Calculated properties

Crystal	Symmetry	Theory	V/N [Å³/atom]	lab value
ordered Mg0.25Zn0.75O	Cm	HSE06	11.9	-
KAl2(PO4)2F·4H2O	Pba2	HSE06+D3	9.4	volume = 9.66 Å³/atom (diffraction)
Ra2CoSi2O7	C2/c	r²SCAN+U	15.7	-
Li5Fe5Ti2O12	P1	r2SCAN	9.0	-